PBE0 run on YAB (YAl₃(BO₃)₄) finished: polycrystalline shear modulus G = 91.1 GPa, polycrystalline Young's modulus E = 238 GPa, ν (polycrystalline) = 0.306, stiffness matrix element C11 = 417 GPa, stiffness matrix element C12 = 213 GPa, stiffness matrix element C13 = 97.4 GPa; vs expt.: C11 404.7 GPa (295 K, ultrasonic pulse-echo), C12 211.4 GPa (295 K, ultrasonic pulse-echo), C13 97.5 GPa (295 K, ultrasonic pulse-echo)
PBEsol run on BGO (Bi₄Ge₃O₁₂) finished: polycrystalline shear modulus G = 43.1 GPa, polycrystalline Young's modulus E = 103 GPa, ν (polycrystalline) = 0.194, stiffness matrix element C11 = 117 GPa, stiffness matrix element C12 = 25.4 GPa, stiffness matrix element C13 = 25.4 GPa; vs expt.: C11 115.8 GPa (single crystal, 298 K), C12 27 GPa (single crystal, 298 K)
LDA run on alpha-quartz-type GaAsO₄ finished: polycrystalline shear modulus G = 19.8 GPa, polycrystalline Young's modulus E = 50.5 GPa, ν (polycrystalline) = 0.276, stiffness matrix element C11 = 51.3 GPa, stiffness matrix element C12 = 24.7 GPa, stiffness matrix element C13 = 24.4 GPa; vs expt.: C11 59.32 GPa (single crystal, Brillouin spectroscopy), C12 21.1 GPa (single crystal, Brillouin spectroscopy)
vdW-DF-cx run on B1 NaF finished: polycrystalline shear modulus G = 31.0 GPa, polycrystalline Young's modulus E = 75.2 GPa, ν (polycrystalline) = 0.212, stiffness matrix element C11 = 95.4 GPa, stiffness matrix element C12 = 17.6 GPa, stiffness matrix element C13 = 17.6 GPa; vs expt.: shear modulus 31 GPa (polycrystal, 298 K), Young's modulus 76 GPa, Poisson's ratio 0.236 (NaCl structure, polycrystal, 298 K, Voigt-Reuss-Hill average of single-crystal constants, from single-crystal elastic constants), C11 97 GPa, C12 25 GPa (rock-salt)